PrTa3O9 (P21/m): theory against experiment

Volume: calculated: r²SCAN 13 Å³/atom | lab: 12.88 Å³/atom (diffraction)